DFT results

Q: What does rVV10 give for GeGa2Te4 [R3m]?
A: The density is 6.009 g/cm³, the mean distance to the nearest neighbour is 2.841 Å, the lattice constant a is 4.146 Å, the lattice constant c is 40.23 Å and the mean distance from the Ga site to its 6 nearest neighbours is 2.927 Å.

Task: estimate the PBEsol+D3(BJ) result for Cl2INa [R-3m] (remark: doubtful: the cell is unstable against strain in DFT).
Answer: elastic constant C11 17.08 GPa, elastic constant C12 29.26 GPa, elastic constant C13 9.87 GPa, elastic constant C33 30.84 GPa and elastic constant C44 11.84 GPa

Q: What does DFT-PBEsol give for Cd4SSe2Te [Pmm2] (+1% uniaxial strain along [010])?
A: The calculated band gap is 0.4 eV.

Q: What does DFT (r2SCAN) give for Ag11NiSbSn3 [Pm]?
A: The energy of formation is 0.1 eV per atom.

Q: What does DFT (r2SCAN) give for cubic SrRuO3 [Pm-3m] (remark: not the ground state; doubtful)?
A: The density of states within about 0.2 eV of the Fermi level is 0.236 states/eV per atom, the spin polarisation near the Fermi level is -57.99 % and the largest spin moment on one atom is 1.662 μB.
When SrRuO3 (perovskite, Pnma) is measured, the ordered moment is 1.4 μB (for Ru, neutron diffraction).

Task: estimate the DFT (r2SCAN) result for cubic Laves phase Ir2Th.
Answer: density of states within about 0.2 eV of the Fermi level 0.929 states/eV per atom

Task: estimate the vdW-DF-cx result for BaO6PbZr2 [Pmm2] (+3% biaxial strain in the (010) plane).
Answer: calculated band gap 3.4 eV

Q: What does MACE-MPA-0+D3(BJ) (machine-learned potential) give for N5Sc3Y2 [C2/m] (+1.5% biaxial strain in the (001) plane)?
A: The energy relative to the unstrained cell is 7.574 meV/atom and the mean in-plane stress, positive in tension is 6.275 GPa.

Q: What does PBE+U give for GdP5Pd9 [P6_3/mmc]?
A: The largest spin moment on one atom is 6.960 μB.

Q: What does r²SCAN+D3(BJ) give for InS [Fm-3m]?
A: The volume is 22 Å³ per atom.
In the lab, InS (Pnnm) shows a volume of 23.29 Å³/atom (diffraction).

Q: What does DFT-PBE give for Cs2BrI [P4/mmm]?
A: The shear modulus (Hill average) is 5.66 GPa, the Young's modulus (Hill average) is 14.48 GPa, the elastic constant C11 is 23.90 GPa, the elastic constant C12 is 4.31 GPa and the elastic constant C13 is 4.55 GPa.

Q: What does MACE-MPA-0 (machine-learned potential) give for MgN2Si [R3m]?
A: The shear modulus (Hill average) is 61.73 GPa, the Young's modulus (Hill average) is 161.6 GPa, the elastic constant C11 is 251.1 GPa, the elastic constant C12 is 83.62 GPa, the elastic constant C13 is 62.20 GPa and the elastic constant C33 is 361.5 GPa.
In experiments on MgN2Si (Pna21), the shear modulus is 113 GPa (powder) and the Young's modulus is 281 GPa (powder).

Task: estimate the DFT (r2SCAN) result for a free-standing 2D crystal of Pb2SSe (+2% uniaxial strain in its plane, at right angles to a shortest lattice vector).
Answer: energy relative to the unstrained cell 1.227 meV/atom and uniaxial stress, positive in tension 0.426 N/m

Task: estimate the MS2 result for Hf2N2O [P2] (remark: doubtful: it includes the strain energy of another functional's geometry).
Answer: energy relative to the P2/c order 2.483 meV/atom

Q: What does PET-OMAD-S (machine-learned potential) give for Ga3AlPAs3 [Amm2] (-1.6% uniaxial strain along [010])?
A: The energy relative to the unstrained cell is 1.830 meV/atom and the uniaxial stress, positive in tension is -1.673 GPa.

Task: estimate the DFT-PBE result for a sheet of CdI2.
Answer: calculated band gap 2.5 eV

Task: estimate the PET-OMAD-S+D3(BJ) (machine-learned potential) result for CdTe3Zn2 [C222_1] (+2.25% biaxial strain in the (100) plane).
Answer: volume 29 Å³ per atom

Q: What does RPBE give for CsCl-type IRb [Pm-3m] (-1% biaxial strain in the (001) plane)?
A: The calculated band gap is 3.4 eV.
When unstrained IRb (rocksalt, Fm-3m) is measured, the band gap is 6.1 eV.

Task: estimate the DFT-PBEsol result for 8H-SiC [P63mc] (+1% biaxial strain in the (0001) plane).
Answer: volume 11 Å³ per atom
Experimentally, unstrained SiC (8-layer polytype, P63mc) has a volume of 10.34 Å³/atom (diffraction).

Task: estimate the WC result for AlNbO4 [Pnc2] (-2.25% biaxial strain in the (100) plane).
Answer: calculated smallest direct gap 3.346 eV

Q: What does DFT-PBE give for Li4CoF7 [F-43m] (+0.75% biaxial strain in the (001) plane) (remark: doubtful)?
A: The largest spin moment on one atom is 3.126 μB.

Q: What does SevenNet-0 (machine-learned potential) give for siderite (FeCO3) [R-3c]?
A: The volume is 10 Å³ per atom.
Experimentally, it has a volume of 9.77 Å³/atom (diffraction).

Q: What does optB88-vdW give for GaInSe2 [P3m1] (+0.75% biaxial strain in the (0001) plane)?
A: The hole mass (harmonic mean over directions) is 0.161 m_e.

Q: What does DFT-PBE give for TaZn2 [P6_3/mmc] (-1% biaxial strain in the (0001) plane)?
A: The energy relative to the unstrained cell is 3.096 meV/atom and the mean in-plane stress, positive in tension is -3.069 GPa.

Task: estimate the PBE+D3(BJ) result for Al6AsP2Sb3 [Cm] (+1.6% uniaxial strain along [001], other dimensions held) (remark: doubtful: it includes the strain energy of another functional's geometry).
Answer: energy relative to the unstrained cell 7.344 meV/atom

Task: estimate the DFT (LDA) result for Cr3O8Si [Pmmm].
Answer: density of states within about 0.4 eV of the Fermi level 0.371 states/eV per atom, spin polarisation near the Fermi level 87.37 % and largest spin moment on one atom 2.029 μB

Task: estimate the DFT-PBEsol result for BaSrTi2O6 [Pm] (+2.4% biaxial strain in the (100) plane, other dimensions held).
Answer: energy relative to the unstrained cell 12.91 meV/atom and mean in-plane stress, positive in tension 6.867 GPa

Task: estimate the EAM (force field) result for CoMoW2 [Fm-3m] (+1.6% uniaxial strain along [111]).
Answer: energy relative to the unstrained cell 3.599 meV/atom and uniaxial stress, positive in tension 4.702 GPa

Task: estimate the DFT-PBE result for Co3CuTaW [R3m] (+1% biaxial strain in the (0001) plane, other dimensions held).
Answer: density of states within about 0.2 eV of the Fermi level 1.298 states/eV per atom, energy relative to the unstrained cell 4.675 meV/atom and mean in-plane stress, positive in tension 5.807 GPa

Task: estimate the PW91 result for O4TiV [Pc] (+3% biaxial strain in the (010) plane, other dimensions held).
Answer: density of states within about 0.4 eV of the Fermi level 0.311 states/eV per atom and largest spin moment on one atom 0.965 μB

Task: estimate the DFT-PBEsol result for BiO2ScTe [I4mm] (remark: without LO-TO splitting).
Answer: top optical phonon 476 cm⁻¹

Task: estimate the DFT-PBE result for Ge2Si [C2/m] (+0.5% biaxial strain in the (001) plane).
Answer: volume 23 Å³ per atom